Computed values

Formula, Symmetry, Case, Method, Remark, Calculated bandgap energy [eV], measured
monoclinic Bi2SSeI2, Pm, "2D slab, 3 layers thick", r2SCAN+rVV10, -, 1.6, -
triclinic Pb10TeSSe8, P-1, -, r2SCAN meta-GGA, -, 0.7, -
Ca4Au5In, P4/mmm, "(110) surface, 5.0 Å film", r2SCAN meta-GGA, -, 0.0, -
monoclinic Rb6TaNbSe6Te2, Cm, -, SCAN, -, 2.0, -
cubic TiAl3(111) slab, -, film thickness 4.6 Å, r2SCAN meta-GGA, -, 0.0, "bulk TiAl3 (phase not stated): band gap 0 eV (metallic, no gap)"
Nb2WMo, -, "(110)-oriented film, t ≈ 9 Å, outermost Mo atoms replaced with Ta", HSE06 hybrid DFT, -, 0.0, -
orthorhombic GaTaO4(010) slab, Pbcn, film thickness 11.6 Å, HISS, -, 5.7, "bulk GaTaO4 (P2/c): band gap 4.61 eV (powder, diffuse reflectance)"
orthorhombic CaNiAl, Pbcm, -, r2SCAN meta-GGA, -, 0.0, -
hexagonal MgZr6Bi2(10-10) slab, P-62m, film thickness 6.7 Å, HSE06 hybrid DFT, -, 0.0, -
tetragonal VRhNiZn(110) slab, P4mm, film thickness 3.8 Å, r2SCAN meta-GGA, -, 0.0, -
monoclinic Cd6Zn3HgSe2Te8, Pm, -, HSE06 hybrid DFT, -, 1.2, -
MoCo2, -, "(001)-oriented film, approximately 8 Å in thickness, {0001}-oriented with respect to the parent hexagonal axes", HSE06 hybrid DFT, -, 0.0, -
BaCaMg4Au6, I4/mmm, -, r2SCAN meta-GGA, -, 0.0, -
CdHg2C3N6, C2/m, -, GLLB-SC, -, 2.1, -
MgIrZn2, I4/mmm, "(100) surface, 3.8 Å film", HSE06 hybrid DFT, -, 0.0, -
orthorhombic BaCa2Au2(110) slab, Cmc2_1, film thickness 8.3 Å, HSE03+SOC, -, 0.0, -
CaLa2Ru, C2/m, -, HSE06 hybrid DFT, -, 0.0, -
hexagonal SrAuBi(11-20) slab, P6_3mc, film thickness 12.1 Å, DFT-LDA, -, 0.0, -
LiCdBO3, P-1, "(001) surface, 16.5 Å film", HSE06 hybrid DFT, -, 4.3, -
hexagonal Y3MnAl3Ge2(10-10) slab, P-62m, film thickness 17.9 Å, HSE06 hybrid DFT, not the ground state, 0.0, -
monoclinic Ge3Sn3Si2, Cm, -, PBEsol+D3(BJ), doubtful: the gap is so narrow that the bands may be crossed or inverted, 0.0, -
tetragonal RuNiCuAl2, I4mm, -, DFT (PBEsol), -, 0.0, -
ZnWO4, P2/c, -, DFT (PBEsol), -, 2.8, -
orthorhombic ZrWGe(001) slab, Pnma, film thickness 12.4 Å, HSEsol+SOC, -, 0.0, -